DFT results

SevenNet-l3i5 (machine-learned potential) gives SrIrO6I [P312] (remark: without LO-TO splitting) an ω_max(Γ) of 614 cm-1.
SevenNet-0 (machine-learned potential) predicts that Au3GeBi2 [I4/mmm] (remark: doubtful: it relaxed to a cell whose proportions differ from the given one's by over 8%; without LO-TO splitting) has an ω_max(Γ) of 200 cm-1.
DFT (r2SCAN) predicts that LuSeO3F [P2_1/m] (remark: without LO-TO splitting) has an ω_max(Γ) of 870 cm-1.
DFT (r2SCAN) predicts that ScCu4Cd [F-43m] (+2.4% biaxial strain in the (110) plane) (remark: without LO-TO splitting) has an ω_max(Γ) of 288 cm-1.
DFT-PBEsol gives Pt3Pd3GeSi2 [P-62m] (remark: without LO-TO splitting) an ω_max(Γ) of 393 cm-1.
DFT (r2SCAN) predicts that SrAl4O7 (strontium dialuminate) [C2/c] (-2% uniaxial strain along [010]) (remark: without LO-TO splitting) has an ω_max(Γ) of 977 cm-1.
DFT (r2SCAN) predicts that VWRhPt [Pmmm] (+1.5% shear strain between [100] and [001]) (remark: without LO-TO splitting) has an ω_max(Γ) of 238 cm-1.
DFT (r2SCAN) predicts that Zr2Co2NiPd [C2/m] (remark: without LO-TO splitting) has an ω_max(Γ) of 319 cm-1.
DFT (r2SCAN) gives MgPt3Ag2 [P-3m1] (remark: without LO-TO splitting) an ω_max(Γ) of 263 cm-1.
DFT (r2SCAN) gives MoN2 (molybdenum dinitride) [P-6m2] (-1% biaxial strain in the (0001) plane) (remark: without LO-TO splitting) an ω_max(Γ) of 1097 cm-1.
DFT-PBEsol gives Mg4IrCu [I422] (at 7.5 GPa) (remark: without LO-TO splitting) an ω_max(Γ) of 341 cm-1.
PET-MAD-S 1.6 (machine-learned potential) predicts that ScZrN [P-6m2] (remark: without LO-TO splitting) has an ω_max(Γ) of 544 cm-1.
PET-OMat-S (machine-learned potential) gives ScTiMn4 [F-43m] (remark: without LO-TO splitting) an ω_max(Γ) of 346 cm-1.
HSE06+D3(BJ) predicts that AcF2I [P-3m1] (-2.4% uniaxial strain along [1-100]) (remark: without LO-TO splitting) has an ω_max(Γ) of 353 cm-1.
DFT (LDA) predicts that 1T-palladium disulfide (remark: doubtful: it relaxed to a cell whose proportions differ from the given one's by over 8%; without LO-TO splitting) has an ω_max(Γ) of 318 cm-1. In the lab, PdS2 (Pbca) shows a highest zone-centre phonon of 482 cm⁻¹ (film, 10 nm, polarized Raman).
DFT (r2SCAN) predicts that SnSi3 [Fmm2] (remark: without LO-TO splitting) has an ω_max(Γ) of 484 cm-1.
DFT-PBEsol gives MgZrIrCo [F-43m] (+3% biaxial strain in the (110) plane, other dimensions held) (remark: without LO-TO splitting) an ω_max(Γ) of 298 cm-1.
SevenNet-0 (machine-learned potential) predicts that Sr3ZnO4 [I-42m] (remark: without LO-TO splitting) has an ω_max(Γ) of 458 cm-1.
DFT (r2SCAN) predicts that LuOs2Al2B [P4/mmm] (remark: without LO-TO splitting) has an ω_max(Γ) of 656 cm-1.
r2SCAN+D3(BJ) gives Bi2OS2 [P4/nmm] (+1.5% biaxial strain in the (110) plane) (remark: without LO-TO splitting) an ω_max(Γ) of 477 cm-1.
DFT-PBEsol predicts that ordered Sc0.8Ga0.2N [Immm] (remark: without LO-TO splitting) has an ω_max(Γ) of 659 cm-1.
Tersoff (force field) gives Ge7Si3 [R3m] (+1.6% biaxial strain in the (11-20) plane) (remark: without LO-TO splitting) an ω_max(Γ) of 479 cm-1.
DFT (r2SCAN) predicts that pyrite platinum dinitride (+1.5% uniaxial strain along [001], other dimensions held) (remark: without LO-TO splitting) has an ω_max(Γ) of 890 cm-1. Measurements on unstrained PtN2 (Pa-3) find a highest zone-centre phonon of 892 cm⁻¹ (Raman).
DFT-PBEsol predicts that CsNbS2 [P-6m2] (remark: without LO-TO splitting) has an ω_max(Γ) of 400 cm-1.
MACE-MPA-0 (machine-learned potential) gives TaMn4Ru [F-43m] (-2% biaxial strain in the (111) plane) (remark: without LO-TO splitting) an ω_max(Γ) of 177 cm-1.
PET-OMAD-S (machine-learned potential) predicts that PbSi3CGe3 [Amm2] (remark: without LO-TO splitting) has an ω_max(Γ) of 623 cm-1.
DFT (r2SCAN) predicts that CuPO2 [I-42d] (on the lattice of CuBO2) (remark: without LO-TO splitting) has an ω_max(Γ) of 651 cm-1.
optB88-vdW predicts that LiVSe3 [Cm] (remark: without LO-TO splitting) has an ω_max(Γ) of 407 cm-1.
DFT (r2SCAN) gives YSH [P63/mmc] (remark: without LO-TO splitting) an ω_max(Γ) of 1193 cm-1.
PET-OMat-S (machine-learned potential) predicts that CsLiZnSe2 [I-4m2] (remark: without LO-TO splitting) has an ω_max(Γ) of 345 cm-1.
PET-MAD-S 1.6 (machine-learned potential) predicts that Ti3Mo3IrAl [R3] (remark: without LO-TO splitting) has an ω_max(Γ) of 333 cm-1.
PET-OMat-S (machine-learned potential) gives Ni6SiSb [P4/mmm] (remark: without LO-TO splitting) an ω_max(Γ) of 310 cm-1.